We ran LDA on CuNi (P6̄m2) (remark: doubtful: the k-mesh, or the interpolation on it, may be too coarse) and found that its D(E) averaged from about 0.2 eV below to about 0.2 eV above EF is 0.828 states/eV per atom and its mean magnitude of the group velocity on the Fermi surface is 3.480 10⁵ m/s. When B₂NP (P6̄m2) is calculated with LDA, the atomic volume is 12.9 Å³ per atom. We ran PBE on In₂Au (R3m) (+0.75% uniaxial strain along [0001]) and found that its mean transverse strain ε_trans is -0.437 %. We ran r²SCAN on NbFeBa₂O₆ (P4/mmm) (spins alternating (110) planes) and found that its magnetic moment per atom is 0.00 μB/atom. When Ga₂Er (P6/mmm) (+1% biaxial strain in the (10-10) plane, other dimensions held) is calculated with SCAN, the D(E) averaged from about 0.2 eV below to about 0.2 eV above EF is 0.820 states/eV per atom, the mean magnitude of the group velocity on the Fermi surface is 3.563 10⁵ m/s, the spin polarization near the Fermi level is -56.23 % and the largest atomic spin magnetic moment is 2.975 Bohr magnetons. When Ge₃Si₃N₈ (R3) is calculated with PET-OMat-S (machine-learned potential), the Hill-averaged shear modulus GH is 121.8 GPa, the isotropic Young's modulus in the Voigt–Reuss–Hill (VRH) scheme is 307.7 GPa, the elastic tensor component C11 is 405.9 GPa, the elastic tensor component C12 is 132.6 GPa, the elastic tensor component C13 is 108.9 GPa and the elastic tensor component C33 is 438.8 GPa. We ran PBE on NiMnS₂ (R3̄m) (remark: doubtful) and found that its D(E) averaged from about 0.4 eV below to about 0.4 eV above EF is 0.504 states/eV per atom, its spin polarization near the Fermi level is 13.73 % and its largest atomic spin magnetic moment is 3.522 Bohr magnetons. When VBiCs₂O₄ (C2) is calculated with HSE06, the magnetic moment per atom is 0.25 μB/atom. When NbTaLi₂O₆ (C2) (+1% uniaxial strain along [001]) is calculated with PW91, the hole effective mass mh* harmonically averaged over directions is 1.484 m_e. We ran SevenNet-l3i5 (machine-learned potential) on Al₂W₃Hf₃C₄ (P3m1) and found that its elastic tensor component C44 is 46.22 GPa, its ν_VRH is 0.381, its longitudinal sound speed in the polycrystalline material is 4.397 km/s, its vt (polycrystal) is 1.927 km/s and its elastic-constant Debye temperature TD is 268.7 K. We ran r²SCAN on Hf₂ZnMgO₆ (R3) (-0.8% biaxial strain in the (0001) plane) and found that its atomic volume is 11.3 Å³ per atom. We ran PBEsol on Al₇Sn (P4/mmm) and found that its ρ is 3.625 g/cc, its mean distance to the closest neighbouring atom is 2.854 angstrom, its length of lattice vector a is 5.966 angstrom, its c-axis lattice parameter is 3.959 angstrom and its Sn-site bond length averaged over the 12 nearest neighbours is 2.977 angstrom. We ran PBEsol on Al₂Ga₂SbPAs₂ (Aem2) and found that its heat of formation is -0.30 eV per atom. When PtFe₂Ru (P4/mmm) is calculated with LDA, the D(E) averaged from about 0.4 eV below to about 0.4 eV above EF is 1.141 states/eV per atom and the largest atomic spin magnetic moment is 2.403 Bohr magnetons. We ran MACE-MPA-0 (machine-learned potential) on NbTaO₅ (Pm) (+0.75% biaxial strain in the (001) plane) (remark: doubtful) and found that its energy difference ΔE with respect to the unstrained lattice is 2.103 meV per atom and its average in-plane normal stress (+ tensile, − compressive) is 3.081 GPa. In the lab, GeSe (Pnma) shows a volume of 22.91 Å³/atom (diffraction). When cubic GeSe is calculated with MS2, the atomic volume is 21.6 Å³ per atom.